First-principles data

formula	space group	system	functional	volume [Å³ per atom]	experiment
Al5 As3 P2	I-4m2	uniaxial strain ε = +1% along [100]	PBEsol	22.0	-
N2 O3 Ti3	Cm	biaxially strained by +1% in the (010) plane	r2SCAN	11.6	-
Cu5 Mo1	R-3c	biaxially strained by +1.5% in the (0001) plane	EAM (force field)	13.1	-
O2 Pb1 Sn1	P4mm	uniaxial strain ε = +0.5% along [110]	rev-vdW-DF2	19.0	-
Pb2 S1 Te1	R-3m	-	MACE-MPA-0 (machine-learned potential)	31.3	-
Al1 La2 Mn1 O6	C2/m	-	MACE-MPA-0 (machine-learned potential)	12.0	-
VNbO4	P-4m2	at 6 GPa	SevenNet-l3i5 (machine-learned potential)	10.1	-
Ge1 Si1	P6₃/mmc	-	PET-OMAD-S (machine-learned potential)	17.6	-
As1 Au1 Cs2 I6	I4/mmm	-	PET-MAD-S 1.6 (machine-learned potential)	39.8	-
Al2 Ga1 In1 O6	P-6m2	-	PBEsol	10.9	-
chalcopyrite copper aluminum ditelluride	-	-	LDA	26.0	-
Cl6 Na2 Re1	Fm-3m	-	PBEsol	24.3	-
Y2AlN3	P-3m1	at 8 GPa	PBE	12.1	-
germanium dioxide	Pccn	biaxially strained by +1.5% in the (001) plane	PBEsol	16.5	unstrained GeO2 (P42/mnm): volume = 9.20 Å³/atom (diffraction)
Cr3Si-type trimolybdenum silicide	-	-	LDA	14.2	volume = 14.64 Å³/atom (diffraction)
Mo1 Nb2 W2	C2/m	biaxially strained by -2% in the (001) plane	PBEsol	16.0	-
L12 Ni₃Ge	Pm-3m	-	PBEsol	11.0	-
Ag1 Ru1	Cmmm	-	MACE-MPA-0 (machine-learned potential)	15.9	-
ZB indium phosphide	-	uniaxial strain ε = -0.5% along [110]	PBE	26.8	unstrained InP (F-43m): volume = 25.03 Å³/atom (diffraction)
Cu1 Rh1	P-6m2	biaxially strained by -2% in the (0001) plane	SCAN	12.4	-
O8 Sn3 Ti1	Fmm2	under an applied pressure of 3 GPa	PBEsol	26.6	-
tantalum phosphide	P-6m2	-	LDA	15.2	-
Al1 C1 Hf1 Nb1	P6₃mc	-	PBEsol	15.2	-
C1 O1 V2	R-3m	biaxially strained by -4.5% in the (0001) plane	SevenNet-l3i5 (machine-learned potential)	9.4	-